DFT results

[GGA-PBEsol] B2 TiRu (Pm-3m), at 4.5 GPa: λep = 0.139, electronic mean free path ℓ at 300 K = 35.03 nm
[GGA-PBEsol] rock-salt TiC (Fm-3m): λep = 0.194, electronic mean free path ℓ at 300 K = 22.20 nm
[GGA-PBEsol] cubic Ta (Im-3m) (remark: doubtful): λep = 0.946 [measured: electron–phonon coupling constant 0.65 (by McMillan's formula, from Tc and Debye temperature, mu* = 0.13)]
[GGA-PBEsol] cubic HfRu (Pm-3m), on the lattice of TiRu: λep = 0.136, electronic mean free path ℓ at 300 K = 47.02 nm
[GGA-PBEsol] AuIn2 (Fm-3m), at 2 GPa: λep = 0.359, electronic mean free path ℓ at 300 K = 16.95 nm
[r²SCAN] Li (Fm-3m), +3.6% biaxial strain in the (110) plane: λep = 0.339, electronic mean free path ℓ at 300 K = 12.95 nm [measured: unstrained Li (phase not stated): electron–phonon coupling constant 0.41 (empirical, from tunnelling, Tc and specific heat)]
[r²SCAN] C15 LaAl2: λep = 0.653, electronic mean free path ℓ at 300 K = 4.239 nm
[GGA-PBEsol] NiAs-type VP (P63/mmc) (remark: doubtful): λep = 0.387
[r²SCAN] Al (Fm-3m): λep = 0.375, electronic mean free path ℓ at 300 K = 27.10 nm [measured: electron–phonon coupling constant 0.38 (by McMillan's formula, inverted McMillan formula from Tc and the Debye temperature)]
[GGA-PBEsol] tetragonal In (I4/mmm), +1.5% biaxial strain in the (110) plane: λep = 0.865, electronic mean free path ℓ at 300 K = 10.03 nm [measured: unstrained In (I4/mmm): electron–phonon coupling constant 0.8 (recommended thermodynamic lambda)]
[r²SCAN] fluorite-type LaH2 (Fm-3m), at 10 GPa: λep = 0.243, electronic mean free path ℓ at 300 K = 9.586 nm
[GGA-PBEsol] cubic TaWMo2 (Fm-3m) (remark: doubtful): λep = 0.262